Simulation summary

Meep, on r²SCAN+rVV10 with the gap of HSE06 run on luzonite-type In0.75Ga0.25As (space group P-43m, #215) finished: extinction ratio of the wire grid at 365 nm = 23.7 dB, wire-grid transmittance T at λ = 365 nm = 68 %
r²SCAN, of the electrons alone, at long wavelengths run on chalcopyrite CuGaS2 (space group I-42d, #122) finished: Δn = 0.011, index of refraction (n) = 2.722; vs experimental value: size of the birefringence = 0.0057 (ne < no), refractive index = 2.67 (chalcopyrite)
r²SCAN run on cubic pyrochlore Ca2Nb2O7, (111)-oriented surface finished: surface energy γ = 1.36 J/m^2
Ziman's formula (on r²SCAN's electron-phonon coupling, with PBEsol's spin-orbit correction) run on Pd4Au5 (space group I4/mmm, #139) finished: temperature coefficient of the phonon-limited resistivity at 300 K (r2SCAN, with any spin-orbit correction) = 0.349 % per K
HSE06 with spin-orbit coupling run on B3 AlAs finished: calculated band gap = 1.98 eV; vs experimental value: band gap = 2.16 eV
r²SCAN run on SrCa2AlN3 (space group P21/c, #14), (10-2)-oriented surface finished: surface energy γ = 1.18 J/m^2
r²SCAN run on Zr5O2 (space group C2/c, #15) finished: E_f = -1.72 eV/atom
r²SCAN, intrinsic part, bands filled at 300 K run on MgZr4N5 (space group I4/m, #87) finished: unconventional spin Hall conductivity (r²SCAN, spin polarisation along the spin flow) = 10 ħ/e S/cm, σSH (r2SCAN) = -9 ħ/e S/cm
HSE run on AuIn3O6 (space group C2/m) finished: E_f = -1.21 eV/atom
r²SCAN run on VO2(M1) (space group P21/c), (011) surface finished: surface energy γ = 0.31 J/m^2
r²SCAN run on Li2CuSn (space group F-43m) finished: net spin moment = 0.00 Bohr magnetons per atom
r²SCAN+rVV10 run on CaHgSn2P4 (space group I-4, #82), (112)-oriented surface finished: surface energy γ = 0.66 J/m^2
r²SCAN run on reidite (ZrSiO4) (space group I41/a) finished: ε(0) = 14.9; vs experimental value: ZrSiO4 (zircon, I41/amd): static permittivity = 12 (ceramic, approximate value)
HSE run on Cu2GaAlO4 (space group P-3m1) finished: calculated direct band gap = 3.90 eV, calculated Eg^SOC = 2.86 eV; vs experimental value: CuAl0.5Ga0.5O2 (alloy, R-3m): band gap = 2.84 eV (optical absorption)
Boltzmann equation in r²SCAN+U run on Mn3O4 (space group I41/amd) (remark: without scattering by spins) finished: ratio of maximum to minimum directional lattice thermal conductivity at 300 K from the Boltzmann transport equation with r2SCAN+U = 1.86, lattice thermal conductivity along the least conductive direction at 300 K (BTE, r2SCAN+U) = 8.43 W m-1 K-1, average lattice thermal conductivity at 300 K from the Boltzmann transport equation with r2SCAN+U = 13.25 W m-1 K-1, r2SCAN+U direction-averaged lattice thermal conductivity κL for 20 nm grains at 300 K = 4.99 W m-1 K-1; vs experimental value: thermal conductivity = 7.23 W/(m K) (ceramic, 310.9 K, bulk density 4.21 g/cm3)
r²SCAN run on Cu2BeGeS4 (space group I-4, #82) finished: incompressibility = 89 GPa